First-principles data

Crystal  Symmetry  Case  measured  Method  Remark  Result
trigonal NbTi4Mo  P3m1  -  -  DFT-r2SCAN  -  resistivity times mean free path, ρλ (along c) 13.48 10⁻¹⁶ Ω m²
rhombohedral In3Al2As4Sb  R3m  on the lattice of Ga3Al2As4Sb  -  DFT-HSE06  -  calculated smallest direct gap 0.694 eV
KBiSe2  R3m  -  KBiSe2 (R-3m): band gap = 1.09 eV (powder, diffuse reflectance)  DFT-HSE06  -  calculated band gap 1.63 eV
PtPdCd  C2/m  -  -  PET-OMat-S (machine-learned potential)  without LO-TO splitting  highest zone-center phonon frequency 183 cm⁻¹